DFT results

α-GeTe (R3m), -1.2% biaxial strain in the (0001) plane by DFT (r2SCAN) -> V/N 28 Å³ per atom [experiment: unstrained GeTe (Fm-3m): volume = 27.27 Å³/atom (diffraction)]
Ga3Sb2As (I-4m2) by DFT (PBEsol) -> V/N 27 Å³ per atom
zinc-blende GaP (F-43m), -0.75% biaxial strain in the (001) plane by DFT (r2SCAN) -> V/N 20 Å³ per atom [experiment: unstrained GaP (F-43m): volume = 20.24 Å³/atom (diffraction)]
YHf2B6 (R-3m) by DFT (PBEsol) -> V/N 10 Å³ per atom
GaBAs2 (R3m), +3% uniaxial strain along [0001] by DFT (r2SCAN) -> V/N 19 Å³ per atom
clausthalite (PbSe) by DFT (r2SCAN) -> V/N 29 Å³ per atom [experiment: volume = 28.45 Å³/atom (120 K, diffraction)]
hexagonal LiO (P6_3/mmc), pressure: 3 GPa by BLYP+D3(BJ) -> V/N 8 Å³ per atom [experiment: LiO (P63/mmc) at ambient pressure: volume = 8.37 Å³/atom (diffraction)]
D022 TiAl3 (I4/mmm) by EAM (force field) (remark: doubtful: it relaxed to a cell whose proportions differ from the given one's by over 8%) -> V/N 17 Å³ per atom
GaSb, (001) plane strained biaxially by +1% by PBE+SOC -> V/N 30 Å³ per atom
TiSe2 (I4_1/amd) by DFT (LDA) -> V/N 21 Å³ per atom [experiment: TiSe2 (P-3m1): volume = 21.60 Å³/atom (diffraction)]
body-centered cubic V, uniaxial strain ε = +0.5% along [001] by DFT (PBEsol) -> V/N 13 Å³ per atom [experiment: unstrained V (Im-3m): volume = 13.82 Å³/atom (diffraction)]
CsCl-type IrAl, pressure: 2 GPa by DFT (r2SCAN) -> V/N 13 Å³ per atom
rock-salt PbTe (Fm-3m), +1.5% biaxial strain in the (001) plane by DFT (PBE) -> V/N 36 Å³ per atom [experiment: unstrained PbTe (Fm-3m): volume = 33.61 Å³/atom (298 K, diffraction)]
CdCl2-type CdBr2, uniaxial strain ε = +1.5% along [11-20] by PBE+D3(BJ) -> V/N 29 Å³ per atom
PbSnSe2 (R-3m) by PET-OMat-S (machine-learned potential) -> V/N 29 Å³ per atom
CaPd2Si2 (I4/mmm) by DFT (r2SCAN) -> V/N 17 Å³ per atom
B2 MgAg by DFT (PBEsol) -> V/N 18 Å³ per atom [experiment: volume = 17.64 Å³/atom (diffraction)]
rock-salt HfC (Fm-3m) by DFT (r2SCAN) -> V/N 12 Å³ per atom
ordered Ga0.25Al0.75As (P3m1) by PET-OMat-S (machine-learned potential) -> V/N 24 Å³ per atom
ε-FeSi, pressure: 8 GPa by DFT (LDA) -> V/N 10 Å³ per atom
α-Sn, (111) plane strained biaxially by +1.2% by DFT (PBE) -> V/N 37 Å³ per atom [experiment: unstrained Sn (Fd-3m): volume = 34.19 Å³/atom (diffraction)]
bcc Ag by DFT (PBEsol) -> V/N 17 Å³ per atom [experiment: Ag (Fm-3m): volume = 17.05 Å³/atom (293 K, diffraction)]
ZrTaGe2 (R-3m) by PET-OMAD-S (machine-learned potential) -> V/N 19 Å³ per atom
ordered Ga0.5In0.5As (R-3m) by DFT (PBEsol) -> V/N 21 Å³ per atom